CaMnOS (100) surface (space group Cmc21), thickness t = 3.7 Å | HISS (remark: not the ground state) | largest local magnetic moment (spin contribution): 4.110 μB
Co3In2O8 (space group C2/m) | HSE12 | largest local magnetic moment (spin contribution): 0.245 μB
V2SnO6 (11-20) surface (space group P-31m), thickness t = 7.3 Å | HSE06 (remark: doubtful: a missing or small moment may come from starting with too little spin, or none) | largest local magnetic moment (spin contribution): 0.000 μB
NaLi2MoF6 (space group R-3) | r²SCAN+D3(BJ) | largest local magnetic moment (spin contribution): 1.986 μB
RbTiSe2 (001) surface (space group C2/c), thickness t = 5.5 Å | HSE06 | largest local magnetic moment (spin contribution): 0.831 μB
Sc2CoSnO6 (space group R3) | PBEsol | largest local magnetic moment (spin contribution): 2.517 μB
CuSbF6 (space group Fm-3m), neutral Cu on the Sb site, 32-atom simulation cell | r2SCAN | largest local magnetic moment (spin contribution): 0.814 μB
HCoOCl (space group P63mc) | PBEsol+SOC | largest local magnetic moment (spin contribution): 2.571 μB | magnitude of the largest atomic orbital magnetic moment: 0.149 μB
MgC2 (space group P42/mnm), Nb substitutional on Mg, on 1 of 16 sublattice sites | HSE06 (remark: doubtful: the result may have an error that comes from the set-up or the analysis) | largest local magnetic moment (spin contribution): 0.510 μB
CaVO3, film with its surfaces parallel to the (100) planes, thickness of about 8 Å, with substitution of the outermost O by S | r2SCAN | largest local magnetic moment (spin contribution): 1.402 μB
CuPtF6 (10-10) surface (space group R-3), thickness t = 5.8 Å | r²SCAN+rVV10 | largest local magnetic moment (spin contribution): 0.885 μB
BaMg2MnSe4 (space group P21/m) | N12 | largest local magnetic moment (spin contribution): 3.941 μB
Cs2LiMnH6 (space group P-3) | EV93 | largest local magnetic moment (spin contribution): 2.051 μB
double perovskite Bi2MnNiO6 (space group P21/c) | BEEF-vdW | largest local magnetic moment (spin contribution): 2.801 μB
CsHSe (space group R3m), Sb substituting for Se, 1 in 16 | HSE06 (remark: doubtful: the result may have an error that comes from the set-up or the analysis) | largest local magnetic moment (spin contribution): 0.515 μB
MgVO3 (space group Cmcm) | SOGGA | largest local magnetic moment (spin contribution): 0.993 μB
delafossite CuAlO2 (space group R-3m), Ti substitutional on Al, on 1 of 16 sublattice sites | r²SCAN+rVV10 (remark: doubtful: the run may have ended in a false, metastable or unconverged electronic or spin state) | largest local magnetic moment (spin contribution): 0.732 μB
CrRu2Sn (space group R-3m) | r2SCAN | largest local magnetic moment (spin contribution): 2.633 μB
Rb4IrO4 (100) surface (space group I4/m), thickness t = 8.2 Å | HSE06 (remark: not the ground state) | largest local magnetic moment (spin contribution): 1.408 μB
ReCr2O6 (space group P42/mnm), (101) surface, 8.0 Å film | r²SCAN+rVV10 | largest local magnetic moment (spin contribution): 2.494 μB
CrGe2F6 (space group P-1), two-dimensional (2D) nanosheet, number of layers: 1 | LDA+U | largest local magnetic moment (spin contribution): 3.118 μB
NiSe2V2O10 (space group P-1) | LDA | largest local magnetic moment (spin contribution): 1.483 μB
MgMnF4 (001) surface (space group C2/c), thickness t = 7.3 Å | vdW-DF2 | largest local magnetic moment (spin contribution): 4.527 μB
NiTaO4 (110) surface (space group I41md), thickness t = 7.0 Å | r²SCAN+rVV10 | largest local magnetic moment (spin contribution): 0.968 μB
Cs2Cu3SnF12 (space group R-3m) | r2SCAN (remark: not the ground state) | largest local magnetic moment (spin contribution): 0.796 μB [measured: Cs2Cu3SnF12 (monoclinic low-temperature phase, P21/c): ordered moment = 0.52 μB (for Cu, 10 K, neutron powder diffraction)]
K2MnCl4Br2 (space group I4/mmm), (101) surface, 17.0 Å film | vdW-DF-C09 | largest local magnetic moment (spin contribution): 2.947 μB
LiMnIrO6 (11-20) surface (space group P312), thickness t = 5.0 Å | HISS | largest local magnetic moment (spin contribution): 1.815 μB
CrSeBr (space group Pmmn), sheet, 2 layers | HSE06 | largest local magnetic moment (spin contribution): 3.143 μB
CuV2O6 (110) surface (space group P-1), thickness t = 12.8 Å | EV93 | largest local magnetic moment (spin contribution): 0.600 μB
CaInVF6 (space group P312) | PBEsol | largest local magnetic moment (spin contribution): 1.606 μB
Rb2MnHgCl6 (11-20) surface (space group R-3), thickness t = 10.9 Å | r2SCAN (remark: not the ground state) | largest local magnetic moment (spin contribution): 4.457 μB
InSiTe3 (space group P-31m), Mo substituting for Te, 1 in 18 | RS-DDH | largest local magnetic moment (spin contribution): 1.666 μB